crystal  space group  functional  atomic volume [Å^3/atom]  experimental value
Ta₄ReMo₂Ir  Pmmm, orthorhombic  PET-OMAD-S (machine-learned potential)  16.1  -
Ba2CaS3  Immm  DFT (r2SCAN)  29.8  -
Ag₂MnCr₂S₆  C2/m, monoclinic  PET-OMat-S (machine-learned potential)  20.7  -
fcc nickel  -  PET-OMat-S (machine-learned potential)  10.8  volume = 10.94 Å³/atom (293 K, diffraction)
Sn2Se3  Pnma  DFT (PBEsol)  25.7  -
Cd₂Zn₃STe₄  R3m, rhombohedral  DFT (r2SCAN)  29.2  -
Sc₄Hf₃TiIr₆  Cm, monoclinic  DFT (PBEsol)  18.3  -
Cs₂HOCl  P2₁/m, monoclinic  WC  27.3  -
niobium ditelluride  Cm, monoclinic  rVV10  28.1  NbTe2 (C2/m): volume = 26.20 Å³/atom (diffraction)
In4Sc2Ag5Pd  I4mm  DFT (r2SCAN)  19.8  -
Nb₃W₃Mo₂  Immm, orthorhombic  DFT (PBEsol)  16.2  -
PtNiAuGa  P4mm, tetragonal  hybrid DFT (HSE06)  14.2  -
Zr₂BrCl₃I₄  P1, triclinic  r2SCAN+D3(BJ)  35.4  -
Na₄Cd₄AsP₃  P-43m, cubic  hybrid DFT (HSE06)  22.1  -
La3Bi2Te  Immm  PET-OMAD-S (machine-learned potential)  34.8  -
B4Te3SeS4  P1  HSE06+D3  27.2  -
Ca₄Al₃GaAs₄O₄  Cm, monoclinic  DFT (PBEsol)  18.4  -
Sc₄As₂PSe  P2/m, monoclinic  DFT (PBEsol)  19.4  -
Ti₂Ru₆C  Fm-3m, cubic  MS-B86bl  13.2  -
InGa2As2Sb  Imm2  PET-MAD-S 1.6 (machine-learned potential)  26.5  -
RhIr3  Fmmm  hybrid DFT (HSE06)  13.8  -
KO₃Br  R3m, rhombohedral  SevenNet-0 (machine-learned potential)  18.5  volume = 16.95 Å³/atom (diffraction)
Rb₂AuCl  R-3m, rhombohedral  r2SCAN+D3(BJ)  37.9  -
MoCo₃Si₄  R3, rhombohedral  PET-OMat-S (machine-learned potential)  12.1  -